Calculations on ordered Mg0.75Hg0.25Se0.25S0.25Te0.5 (P3m1, no. 156) with MACE-MPA-0 (machine-learned potential) yield an average volume per atom of 30.5 Å^3/atom.
Calculations on InGaO3 (R32, no. 155) with PET-MAD-S 1.6 (machine-learned potential) yield an average volume per atom of 11.1 Å^3/atom. In the lab, InGaO3 (P63/mmc) shows a volume of 11.42 Å³/atom (diffraction).
Calculations on NbN (niobium mononitride) (P63mc, no. 186) with SevenNet-l3i5 (machine-learned potential) yield an average volume per atom of 13.4 Å^3/atom. As measured, NbN (Fm-3m) has a volume of 10.52 Å³/atom (diffraction).
With rSCAN, we obtain for SnHfO4 (Cmmm, no. 65) an average volume per atom of 12.3 Å^3/atom.